DFT results

According to r²SCAN, beta-BaZrF6 has a bulk modulus of 68 GPa.
According to r²SCAN, AgCrSe2 in P63mc has a maximum altermagnetic splitting ΔE_max of 0.26 eV and an energy of the lowest non-altermagnetic order relative to the lowest altermagnetic order of 1.0 meV per magnetic atom.
At the r²SCAN level, TlLa5S8 in I-4 shows a mean atomic volume of 24.7 Å^3/atom.
At the r2SCAN+rVV10 level, CuNb2S4 in P3m1 shows a magnetization M of 0.02 μB per atom.
According to r²SCAN, MgTi2Pd2 in I4/mmm has a shear modulus of 53 GPa and an E-modulus of 139 GPa.
According to GGA-PBE, UOS in P4/nmm has a calculated band-gap energy of 0.00 eV.
According to r²SCAN, LiTiO2 in C2 has a magnetization M of 0.00 μB per atom.
According to r²SCAN, Ba3Y4O9 in R3 has a ΔEf of -3.47 eV/atom.
At the r2SCAN+rVV10 level, Gd2NiSiI in P63mc shows a ΔEf of -1.07 eV/atom.
At the HSE level, BaCd2As2 in I4/mmm shows a mean atomic volume of 26.6 Å^3/atom.
According to r2SCAN+rVV10, Tl2HgI4 in P21/c has a ΔEf of -0.53 eV/atom.
According to r2SCAN+rVV10, CuAsSe2 in Cm has a mean atomic volume of 21.6 Å^3/atom.
In experiments on SnSO4 (Pnma), the density is 4.15 g/cm³. According to GGA-PBE, SnSO4 in C2 has a mass per unit volume of 3.71 g/cm³, a signed distance to the hull of all other phases (positive above) of -13 meV/atom and an E_coh of 4.48 eV/atom.
According to HSE, KB2PO6 in Cc has a calculated Eg^dir of 8.05 eV.
At the r²SCAN level, CaAl2O(BO3)2 in R-3c shows a magnetization M of 0.00 μB per atom.
Experimentally, Tl6PbI10 (P-62c) has a density of 6.87 g/cm³. At the r2SCAN+rVV10 level, Tl6PbI10 in P-31c shows a mass per unit volume of 6.99 g/cm³, a signed distance to the hull of all other phases (positive above) of -18 meV/atom and an E_coh of 2.54 eV/atom.
At the r²SCAN level, TlGa2F7 in I4/mmm shows a mean atomic volume of 12.3 Å^3/atom.
At the GGA-PBE level, ZrP2S6 in P42/m shows a calculated Eg^dir of 1.86 eV.
According to r²SCAN, CaPb2IrO6 in P21/c has a largest site-resolved magnetic moment of 0.93 μB, a saturation magnetization of 0.00 T, a modulus of the electron spin polarization P(EF) of 0.0 % and an energy gain of the FM state over the most stable alternative spin configuration of -134 meV per magnetic atom.
At the r²SCAN level, V5Si3B in P63/mcm shows a ΔEf of -0.68 eV/atom.
Experiment gives BiSCl (Pnma) a formation enthalpy of -207.5 kJ/mol (powder, 298 K, decomposition pressure measurements). At the r2SCAN+D3 level, demicheleite-(Cl) (BiSCl) in Pnma shows a ΔEf of -0.82 eV/atom.
At the r2SCAN+rVV10 level, LiMg2InTe4 in Pc shows a mean atomic volume of 33.1 Å^3/atom.
At the a learned potential, on a structure that the potential relaxed and DFT didn't level, LiMnNiGe in F-43m shows a MLIP-relaxed volume (no DFT relaxation) of 12.40 Å^3/atom, a formation energy from a machine-learning potential on its own relaxed structure without DFT relaxation of -0.318 eV/atom and an energy relative to competing phases from a machine-learning potential, on a geometry optimized with the potential but not with DFT of 2 meV/atom.
At the r²SCAN level, RbBe2F5 in P321 shows a mass per unit volume of 2.86 g/cm³, a signed distance to the hull of all other phases (positive above) of -7 meV/atom and an E_coh of 5.00 eV/atom.